Simulation summary

formula, space group, system, experiment, theory, remark, result
HBr, I4mm, -, -, HSE06@PBE, -, calculated smallest direct gap 5.413 eV
Fe3Ni3O8, "Imm2, #44", +0.8% uniaxial strain along [001], -, PBEsol, doubtful, "density of states within about 0.4 eV of the Fermi level 0.580 states/eV per atom; spin polarisation near the Fermi level -85.85 %; largest spin moment on one atom 3.130 μB; energy relative to the unstrained cell 0.292 meV/atom; uniaxial stress, positive in tension 0.965 GPa"
CdCl2-type NiCl2, R-3m, -3% biaxial strain in the (0001) plane, -, PBE+D3(BJ), -, lowest optical phonon at the zone centre (negative if imaginary) 171.9 cm⁻¹
thortveitite-type indium disilicate, -, "+2% biaxial strain in the (001) plane, other dimensions held", -, mBJ, -, mean electron mass 0.44 electron masses
cooperite (platinum monosulfide), -, -, volume 18.36 Å³/atom (diffraction), PET-OMAD-S (machine-learned potential), -, volume 18.3 Å³ per atom
Zr3As, "P63/mmc, #194", -, -, MS2, -, density of states within about 0.2 eV of the Fermi level 1.056 states/eV per atom
4H-silicon carbide, -, at 2 GPa, "SiC (3C, F-43m) at ambient pressure: smallest direct gap 6.0 eV (298 K)", HSE06, -, calculated smallest direct gap 4.430 eV
IrMn, P4/mmm, -2.4% biaxial strain in the (001) plane, -, SCAN, -, "density of states within about 0.4 eV of the Fermi level 0.954 states/eV per atom; largest spin moment on one atom 2.858 μB; energy relative to the unstrained cell 18.27 meV/atom; mean in-plane stress, positive in tension -10.15 GPa"
Nb2Ti3W3N8, "P3m1, #156", +2% biaxial strain in the (0001) plane, -, r²SCAN, -, strain normal to the (0001) plane -0.774 %
Rb4CdAsP, "R3m, #160", -, -, PET-OMat-S+D3(BJ) (machine-learned potential), -, volume 40.7 Å³ per atom
RbZn4As3, "P4/mmm, #123", "+1.6% uniaxial strain along [110], other dimensions held", "unstrained RbZn4As3 (P4/mmm): band gap 0.58 eV (polycrystal, Arrhenius fit of intrinsic resistivity above 595 K)", HSE06, -, calculated smallest direct gap 0.592 eV
Ti2CN, "Pmm2, #25", -, -, GFN1-xTB (tight binding), -, volume 9.5 Å³ per atom
InBr (indium(I) bromide), "Cmcm, #63", on the lattice of InI, -, r²SCAN, -, mean distance to the nearest neighbour 2.933 Å; mean distance from the Br site to its 5 nearest neighbours 3.351 Å
Hf2ZrVO8, "Cmmm, #65", -3.6% biaxial strain in the (001) plane, -, SCAN, -, largest spin moment on one atom 0.978 μB
InAl5As6, P3m1, +1.2% shear strain between [1-100] and [11-20], -, MS2, doubtful, mean electron mass 0.33 electron masses
cinnabar (HgS), P3221, "-2.25% biaxial strain in the (10-10) plane, other dimensions held", -, PBE+D3(BJ), -, mean distance to the nearest neighbour 2.417 Å; shortest distance from S to its first shell of neighbours 2.416 Å; longest distance from S to its first shell of neighbours 2.420 Å
GeSb2SeTe3, -, "sheet, -2.4% biaxial strain in its plane", -, PBEsol, doubtful, mean electron mass 0.23 electron masses
InAlPAs, "R3m, #160", -, -, PET-MAD-S 1.6 (machine-learned potential), -, volume 24.3 Å³ per atom
MgPbS2, "P-4m2, #115", -, -, PBEsol, -, volume 28.1 Å³ per atom
AuNiSn2, "P-6m2, #187", "-3.6% biaxial strain in the (0001) plane, other dimensions held", -, AM05, -, "density of states within about 0.2 eV of the Fermi level 0.337 states/eV per atom; energy relative to the unstrained cell 43.06 meV/atom; mean in-plane stress, positive in tension -10.93 GPa"
ordered Sn0.5Ge0.5O2, "Cmmm, #65", -0.5% biaxial strain in the (001) plane, -, rigid-ion Morse (force field), -, lowest optical phonon at the zone centre (negative if imaginary) 165.7 cm⁻¹
TaSbV2O10, P4, +1.6% biaxial strain in the (001) plane, -, PET-OMat-S+D3(BJ) (machine-learned potential), -, "energy relative to the unstrained cell 2.605 meV/atom; mean in-plane stress, positive in tension 2.173 GPa"
SnO2 (stannic oxide), "P3221, #154", -, SnO2 (P42/mnm): band gap 3.5 eV (approximate), PBE, -, calculated smallest direct gap 1.882 eV
InGaAl2O6, "R3, #146", +4.5% uniaxial strain along [1-100], -, PBE, -, lattice constant c 13.64 Å; density 5.387 g/cm³; mean distance to the nearest neighbour 1.925 Å; shortest distance from O to its first shell of neighbours 1.869 Å; longest distance from O to its first shell of neighbours 2.303 Å; mean transverse strain -1.206 %
SbNb2VO10, "Pm, #6", -, -, SevenNet-0 (machine-learned potential), without LO-TO splitting, top optical phonon 932 cm⁻¹
ZnPbS2, P4mm, -, -, LDA, -, volume 21.2 Å³ per atom
Cs2Ge2Cl3Br3, P-4m2, at 1.5 GPa, -, HSE06, -, calculated smallest direct gap 1.084 eV
CaH2O2, P-3m1, +0.75% biaxial strain in the (0001) plane, -, GW (G0W0 from LDA), -, calculated smallest direct gap 6.899 eV
B6N5Sb, "R32, #155", -, -, rev-vdW-DF2, -, calculated band gap 1.01 eV
MoSeTe, "R3m, #160", +4.5% shear strain between [1-100] and [0001], -, r2SCAN+D3(BJ)-ATM, without LO-TO splitting, top optical phonon 323 cm⁻¹
Al3In2P3Sb2, "Cm, #8", -, -, PBEsol, -, volume 25.7 Å³ per atom
2H β-gallium(II) selenide, -, -, band gap 2.0 eV, GW (G0W0 from PBEsol), -, calculated band gap 1.73 eV